Computed values

formula & symmetry & functional & remark & result & measured \\
\hline
cubic KTaO3 & - & DFT-PBEsol & - & computed Eg^dir 2.709 eV & smallest direct gap = 4.15 eV (295 K, spectroscopic ellipsometry) \\
cubic BaF2 & - & DFT-PBEsol & - & B0 63 GPa & bulk modulus = 58.1 GPa (adiabatic) \\
SiC & P3m1 & DFT-PBEsol & without LO-TO splitting & highest optical phonon frequency at Γ 920 cm⁻¹ & SiC (3C (zinc blende), F-43m): highest zone-centre phonon = 797.5 cm⁻¹ (292 K, FTIR reflectance) \\
HfNiSi & F-43m & DFT (LDA) & - & heat of formation -0.88 eV atom⁻¹ & - \\